Compound  Space group  System  experiment  Functional  Result
orthorhombic Pd₂Zr₃Si₃  #63  -  -  r²SCAN  energy of formation -1.0 eV/atom
orthorhombic NaB₆C  #38  -  -  GGA-PBEsol  hole mass (harmonic mean over directions) 0.545 m_e
D0a Ni₃Ta  -  -1% strain applied along the [100] axis  -  mBEEF  density of states within about 0.2 eV of the Fermi level 0.597 states/eV per atom
cubic InCoFeTi  #216  -  -  DFT-LDA  energy of formation -0.3 eV/atom
ScFe3B2  P6/mmm  -  -  PET-OMat-S (machine-learned potential)  bulk modulus 203 GPa
monoclinic cadmium aluminate  #11  -  CdAl2O4 (Fd-3m): formation enthalpy = -1917 kJ/mol (298 K, Kubaschewski's thermochemical tables)  SevenNet-l3i5+D3(BJ) (machine-learned potential)  energy of formation -2.5 eV/atom
tetragonal ordered In₀.₅Ga₀.₅As₀.₅Sb₀.₅  #123  P = 1.5 GPa  -  optB88-vdW  density of states within about 0.2 eV of the Fermi level 0.606 states/eV per atom; mean Fermi velocity 7.774 10⁵ m/s
orthorhombic Au₆LuY  #25  +0.75% strain applied along the [001] axis  -  r²SCAN  longest distance from Y to its first shell of neighbours 3.063 Å; mean transverse strain -0.299 %